Within DFT (r2SCAN), gallium oxide (Ga2O3) (Pbcn, #60) (under uniaxial strain of +2% in the [001] direction) is found to have an E_strained − E_unstrained of 3.317 meV atom⁻¹ and a uniaxial stress (tension positive) of 5.540 GPa.
Within DFT (PBEsol), CdGaSbTe (R3m, #160) is found to have a mean atomic volume of 31.2 Å³ per atom.
silver thallium sulfide (AgTlS) (P-6m2, #187) was studied in N12-SX, where its theoretical minimum direct band gap equals 0.792 eV.
Within PET-MAD-S 1.6 (machine-learned potential), calcium bismuth iodide (Ca2BiI) (R-3m, #166) is found to have a bulk modulus of 25 GPa.
rutile TiO2 was studied in GFN1-xTB (tight binding), where its mean atomic volume equals 9.3 Å³ per atom. As measured, TiO2 (P42/mnm) has a volume of 10.41 Å³/atom (diffraction).
Within PET-OMAD-S (machine-learned potential), K2Sb2SSe3 (P1) is found to have a Hill shear modulus of 7.68 GPa, a Hill-averaged Young's modulus of 19.84 GPa, a Poisson's ratio (Voigt–Reuss–Hill average) of 0.291, a longitudinal sound velocity v_l (polycrystalline) of 2.576 km s⁻¹, a transverse wave speed c_T in a polycrystalline solid of 1.398 km s⁻¹ and a Debye characteristic temperature from elastic data of 147.5 K.
intermetallic MgTaNi2 (P4/mmm, #123) was studied in DFT (PBEsol), where its mean atomic volume equals 14.6 Å³ per atom.
Within GAM, ScSF (P4/nmm) is found to have a theoretical band gap of 0.92 eV.
Within DFT (PBEsol), KGeSb (P63mc, #186) (remark: without LO-TO splitting) is found to have a maximum zone-center phonon frequency (no LO-TO splitting) of 218 cm⁻¹.
Within hybrid DFT (HSE06), ordered RbCl0.25Br0.75 (Pm-3m, #221) is found to have a lattice parameter a of 6.905 Å, a volumetric mass density of 3.112 g cm⁻³, a nearest-neighbor distance averaged over all atoms of 3.452 Å, a minimum distance from Cl to its nearest neighbors of 3.452 Å and a d_max from Cl to its first coordination shell of 3.452 Å.
NbPt (Pmma) (+1.6% uniaxial strain along [001]) was studied in DFT (r2SCAN), where its lowest zone-centre optic mode frequency (negative when imaginary) equals 85.99 cm⁻¹.
AsP5 (Cm, #8) was studied in MACE-MPA-0+D3(BJ) (machine-learned potential), where its Hill shear modulus equals 18.75 GPa, its Hill-averaged Young's modulus equals 47.39 GPa and its Poisson's ratio (Voigt–Reuss–Hill average) equals 0.264.
Within hybrid DFT (HSE06), intermetallic CaAgIn2 (R3m, #160) is found to have a lowest zone-centre optic mode frequency (negative when imaginary) of 57.80 cm⁻¹.
NiAs-type SnCu (P63/mmc) was studied in DFT (r2SCAN), where its basal-plane resistivity scaling figure of merit (ρ_0λ) equals 8.591 10⁻¹⁶ Ω m² and its (ρλ)_c equals 10.20 10⁻¹⁶ Ω m².
Within DFT (r2SCAN), cadmium gallium oxide (CdGa2O4) (P-42m, #111) (ε_biax = +2.4% in the (001) plane) (remark: without LO-TO splitting) is found to have a maximum zone-center phonon frequency (no LO-TO splitting) of 675 cm⁻¹.
Pd4AgGaP (P4/mmm) was studied in hybrid DFT (HSE06), where its formation energy per atom equals -0.58 eV/atom.
NaBaAgHfSe4 (I-4, #82) was studied in r2SCAN+rVV10, where its harmonic mean of the directional hole effective masses equals 0.683 m₀.
Within hybrid DFT (HSE06), zinc-blende Si0.5Ge0.5 (under uniaxial strain of +1.5% in the [110] direction) is found to have a theoretical band gap of 0.99 eV. When Si0.5Ge0.5 (alloy, amorphous) is measured, the optical gap is 1.45 eV (film, hydrogenated a-Si,Ge:H, about 50 at.% Ge, glow discharge, Tauc plot).
Within PET-OMAD-S (machine-learned potential), ordered In0.75Al0.25Sb (I-42m, #121) is found to have a Hill shear modulus of 21.93 GPa, a Hill-averaged Young's modulus of 56.23 GPa, a C11 of 61.98 GPa, a C12 of 33.14 GPa, a C13 of 33.32 GPa and a C33 of 63.28 GPa.
Within DFT (r2SCAN), niobium nitride (NbN) (Cm, #8) (in the WN lattice) is found to have an electron-phonon coupling strength λ of 0.339 and an electron MFP at 300 K of 6.522 nm. Experimentally, unstrained NbN (Fm-3m) has an electron–phonon coupling constant of 0.906 (by McMillan's formula).
Within DFT (r2SCAN), ordered InAs0.75P0.25 (Pm-3m, #221) is found to have a volumetric mass density of 6.621 g cm⁻³, a nearest-neighbor distance averaged over all atoms of 2.820 Å, a lattice parameter a of 5.639 Å, a mean interatomic distance between phosphorus and its 6 nearest neighbouring atoms of 2.820 Å and a mean interatomic distance between arsenic and its 6 nearest neighbouring atoms of 2.820 Å.
Within PET-MAD-S 1.6 (machine-learned potential), barium cadmium fluoride (BaCd2F6) (Immm, #71) is found to have a Hill shear modulus of 21.31 GPa, a Hill-averaged Young's modulus of 59.02 GPa, a Poisson's ratio (Voigt–Reuss–Hill average) of 0.385, a longitudinal sound velocity v_l (polycrystalline) of 4.410 km s⁻¹, a transverse wave speed c_T in a polycrystalline solid of 1.909 km s⁻¹ and a Debye characteristic temperature from elastic data of 260.2 K.
ordered Ge0.5Si0.5NbSb (P-4m2, #115) was studied in r2SCAN-L, where its density of electronic states g(E) within roughly 0.4 eV on either side of the Fermi level equals 0.244 states/eV per atom.
Within DFT (PBEsol), sodium zinc antimonide (NaZnSb) (P63mc, #186) is found to have a formation energy per atom of -0.28 eV/atom.